rhombohedral ordered GdSe0.5S0.5 (space group R-3m) / DFT (PBEsol) / magnetic moment per atom: 0.00 μB/atom
hexagonal tungsten mononitride (space group P6_3mc), under biaxial strain of -3.6% in the (0001) plane / DFT-LDA / near-Fermi-level density of states (DOS, window half-width ≈ 0.2 eV): 0.586 states/eV per atom / mean Fermi velocity ⟨v_F⟩: 4.461 10⁵ m/s
rhombohedral KHV2O6 (space group R3) / DFT (PBEsol) / heat of formation: -2.03 eV per atom
elemental silver / GFN1-xTB (tight binding) / G_VRH: 23.81 GPa / Young's modulus E in the Hill approximation: 66.72 GPa / second-order elastic constant C11: 132.3 GPa / second-order elastic constant C12: 102.3 GPa / second-order elastic constant C44: 32.46 GPa / Poisson's ratio (Voigt–Reuss–Hill average): 0.401; vs expt.: shear modulus = 30.3 GPa (293 K, isotropic aggregate), Young's modulus = 82.7 GPa (fcc), C11 = 124 GPa (A1, single crystal, 298 K, adiabatic), C12 = 93.4 GPa (fcc, 298 K), C44 = 46 GPa (cubic, single crystal, 298 K), Poisson's ratio = 0.38 (298 K)
GeHf3O8 (space group Cmmm) / MACE-MPA-0 (machine-learned potential) / heat of formation: -3.17 eV per atom
In2SbI (space group P63mc), -1% biaxial strain in the (0001) plane / PBE+D3(BJ) (remark: doubtful) / average ε_∞: 11.84 / direction-averaged n(0): 3.442
A15 Ti3Au / DFT-LDA / atomic volume: 15.6 Å³/atom; vs expt.: volume = 16.54 Å³/atom (diffraction)
ZrSiC2 (space group R3m) / r²SCAN+rVV10 / effective mass of electrons: 0.51 m0
rhombohedral ReIrCu2N6 (space group R-3), at 8 GPa / DFT (PBEsol) / atomic volume: 9.8 Å³/atom
trigonal NiCo5Pd2 (space group P3m1) / MACE-MPA-0 (machine-learned potential) (remark: without LO-TO splitting) / ω_max(Γ): 246 1/cm
trigonal HgCd2S2Se (space group P3m1), (0001)-plane biaxial strain: -2.4%, cell clamped out of plane / hybrid DFT (HSE06) / calculated lowest direct bandgap: 1.237 eV
rhombohedral Ni4AgCuSn2 (space group R-3m) / DFT (PBE) / cell parameter a: 4.302 angstrom / lattice parameter c: 21.20 angstrom / theoretical density: 9.433 g/cm^3 / mean nearest-neighbour distance: 2.573 angstrom